Simulation summary

At the r2SCAN level, Sc7Ge2Te2 [Imm2] (+0.75% uniaxial strain along [001]) shows a computed bandgap of 0.00 eV.
According to r2SCAN, rhombohedral Ge3 Ru2 [R3̄c] (+1% biaxial strain in the (10-10) plane, other dimensions held) has a computed bandgap of 0.26 eV. Experimentally, unstrained Ge3 Ru2 (tetragonal (high-temperature), P-4c2) has a band gap of 0.34 eV (high-temperature phase, from resistivity, resistivity vs temperature).
At the HSE06 level, Ti2NbNi3Cu3Al3 [Imm2] shows a computed bandgap of 0.00 eV.
At the HSE06+D3(BJ) level, C20H12As4S4 [C2/c] shows a computed bandgap of 1.53 eV.
At the N12 level, monoclinic C6 F1 I2 N3 O6 [C2] shows a computed bandgap of 1.65 eV.
At the GW (G0W0@HSE06) level, monoclinic Br1 I2 [C2] (+1% uniaxial strain along [100], other dimensions held) (remark: doubtful: the step to a band edge, which was taken from another method's bands, may not hold here) shows a computed bandgap of 2.91 eV.
At the SCAN level, rhombohedral lanthanum aluminate [R3̄c] shows a computed bandgap of 4.47 eV. In experiments on it, the band gap is 5.6 eV (single crystal, optical measurement).
According to HSE06+D3(BJ), monoclinic C6 N6 O3 [P2₁/c] (at 4 GPa) has a computed bandgap of 4.93 eV.
According to SCAN, tetragonal Pt4 Sc5 Sn1 [P4/mmm] has a computed bandgap of 0.00 eV.
At the r2SCAN+rVV10 level, trigonal Nb1 Pt1 S6 Sn1 [P3m1] (+1.12% shear strain between [1-100] and [11-20]) shows a computed bandgap of 0.00 eV.
At the WC level, NiAs-type niobium monosulfide [P6₃/mmc] (+3% uniaxial strain along [1-100], other dimensions held) shows a computed bandgap of 0.00 eV.
At the mBEEF level, C54 titanium digermanide [Fddd] (+0.5% biaxial strain in the (010) plane) shows a computed bandgap of 0.00 eV. When unstrained TiGe2 (Fddd) is measured, the band gap is 0 eV (metallic, no gap).
According to HISS, orthorhombic Cu1 Ir1 Mo4 Ta1 W1 [Pmm2] has a computed bandgap of 0.00 eV.
At the PBEsol0 level, monoclinic ordered AgAlS₀.₅Te₁.₅ [Pc] (P1 order with 42% unlike pairs) shows a computed bandgap of 2.40 eV.
According to HSE06+D3, monoclinic hafnium triselenide [P2₁/m] (-1.5% uniaxial strain along [010]) has a computed bandgap of 0.88 eV. Experimentally, unstrained HfSe3 (ZrSe3 type, P21/m) has an optical gap of 1.02 eV (diffuse reflectance spectroscopy).
At the HSE06@PBE level, scheelite-type barium tungstate shows a computed bandgap of 6.48 eV.
At the HSE06 level, TlMgSbBr6 [P312] shows a computed bandgap of 3.40 eV.
According to optB88-vdW, TiPt6Sn [P4/mmm] has a computed bandgap of 0.00 eV.
At the HSE06 level, monoclinic Au1 Ga1 Hg2 S1 Se3 [Cm] shows a computed bandgap of 0.48 eV.
According to LDA, rhombohedral Cr2 Ti3 [R3̄m] has a computed bandgap of 0.00 eV.
At the MVS level, orthorhombic Sn2 Y1 [Cmcm] (+2.4% biaxial strain in the (001) plane) shows a computed bandgap of 0.00 eV.
According to HSE06, tetragonal Ni1 Pd1 Si2 [P4mm] has a computed bandgap of 0.00 eV.
According to HSE06, Ti3GaN2 [P63/mmc] has a computed bandgap of 0.00 eV.
According to HSE06, tetragonal In4 N1 Sb3 [I4̄2m] has a computed bandgap of 0.00 eV.